At the r2SCAN+rVV10 level, β-SnS (No. 63) shows a cell volume per atom of 23.9 Å³/atom. In the lab, SnS (Pnma) shows a volume of 24.19 Å³/atom (diffraction).
At the DFT-r2SCAN level, monoclinic Al4CaSrO8 (No. 4) shows a compression modulus of 86 GPa.
At the diffusion Monte Carlo on cohesion (with LDA's fixed nodes) level, paratellurite (TeO2) shows a diffusion Monte Carlo cohesive energy of 3.52 eV/atom. As measured, it has a cohesive energy of 3.57 eV per atom (heats of formation).
At the DFT-r2SCAN level, triclinic Cr8O21 (No. 2) shows a density ρ of 3.09 g cm⁻³, a formation energy ΔEcp relative to the most competing phases of 25 meV/atom and an E_coh per atom of 4.82 eV/atom.
At the r2SCAN+rVV10 level, monoclinic SnInF3 (No. 8) shows a cell volume per atom of 19.2 Å³/atom.
According to DFT-r2SCAN, monoclinic Au2Ni4Si7(11-1) (No. 12) (spin-restricted) has a surface energy per unit area of 1.46 J/m^2.
At the r2SCAN+rVV10 level, cubic Ca3SbP(110) (No. 221) shows an ionisation energy of 2.72 eV.
According to r2SCAN+U+rVV10, triclinic CoC4H2O4·3H2O (No. 2) has a compression modulus of 36 GPa.
At the r2SCAN+DMFT at 600 K level, orthorhombic perovskite TcSrO3 (No. 62) shows a magnetic-ion PDOS normalized to the total DOS at the poorer DMFT gap edge (0 when the gap is absent or determined by a wide band) of 71 %.
According to DFT-r2SCAN, trigonal AlCo4Fe (No. 156) has a max. atomic moment of 2.99 μ_B, a saturation magnetization of 1.65 T, an abs((N_↑ − N_↓)/(N_↑ + N_↓)) at EF of 57 % and an energy change from FM to the most stable non-FM ordering of 97 meV per magnetic atom.
At the the RPA on formation and cohesion (on r2SCAN's orbitals) level, tetragonal Al2MgSiN4 (No. 121) shows a RPA formation energy of -1.42 eV/atom and a RPA atomization energy per atom of 5.34 eV/atom.
At the r2SCAN+rVV10 level, monoclinic Bi4Ba8O17 (No. 8) shows a density ρ of 7.13 g cm⁻³, a formation energy ΔEcp relative to the most competing phases of 11 meV/atom and an E_coh per atom of 4.89 eV/atom.